Simulation summary

Calculations on SnGeSe4 (P-3m1) (2/2 superlattice) with PBE+D3 yield a density of states within about 0.4 eV of the Fermi level of 0.249 states/eV per atom. Calculations on InAlGaN3 (Pmm2) (2 + 2 superlattice) with PET-MAD-S 1.6 (machine-learned potential) yield a volume of 12 Å³ per atom. Calculations on WSiGe (Cmmm) (1/1 superlattice) with PET-MAD-S 1.6 (machine-learned potential) yield a bulk modulus of 191 GPa. Calculations on Pt2SeSTe2 (P3m1) (2/2 superlattice) with PBE+D3(BJ) yield a theoretical band gap of 0.0 eV. Calculations on MgInNb6 (P-4m2) (2 + 2 superlattice) with LAK (remark: doubtful: it includes the strain energy of another functional's geometry) yield an energy of formation of 0.1 eV per atom. With GGA-PBE, we obtain for SnPbGeSi (Pmm2) (3 + 3 superlattice) (remark: doubtful: it includes the strain energy of another functional's geometry) an energy of formation of 0.2 eV per atom. With GGA-PBE, we obtain for TiNbCu2Al4 (P-4m2) a volume of 15 Å³ per atom. With r²SCAN+rVV10, we obtain for an isolated sheet of WSeTe (bilayer, 0° twist, Se at the hollow site) (remark: doubtful) an electron affinity of 3.4 eV. With PET-OMat-S (machine-learned potential), we obtain for CuAu-ordered InGaSb2 (1/1 superlattice) a volume of 33 Å³ per atom. With GGA-PBE, we obtain for Li2Mg2BiAs (P2_1/m) (4/4 superlattice) (remark: doubtful: it includes the strain energy of another functional's geometry) an energy of formation of -0.5 eV per atom. With PET-MAD-S 1.6 (machine-learned potential), we obtain for Y2Nb2N4SeS (P-6m2) (1/1 superlattice) a shear modulus (Hill average) of 51.45 GPa, a Young's modulus (Hill average) of 138.9 GPa, an elastic constant C11 of 227.4 GPa, an elastic constant C12 of 155.7 GPa, an elastic constant C13 of 94.75 GPa and an elastic constant C33 of 246.2 GPa. Calculations on CaSnF2I2 (P4mm) with rev-vdW-DF2 yield a hole mass (harmonic mean over directions) of 0.988 m_e. Calculations on CdZnSSe (P3m1) with PBE0@PBE yield a theoretical band gap of 2.9 eV. When Cd0.5Zn0.5S0.5Se0.5 (wurtzite, P63mc) is measured, the band gap is 2.45 eV (film, 300 K, optical transmission). Calculations on BaSrTi2O6 (P4/mmm) (1/1 superlattice) with GLLB-SC (remark: doubtful) yield a hole mass (harmonic mean over directions) of 1.140 m_e. With r²SCAN+rVV10, we obtain for HfTiSiGe (Pmmm) (1/1 superlattice) a density of states within about 0.4 eV of the Fermi level of 0.482 states/eV per atom. Calculations on LiNbNCl (P-6m2) with GGA-PBEsol yield a volume of 13 Å³ per atom.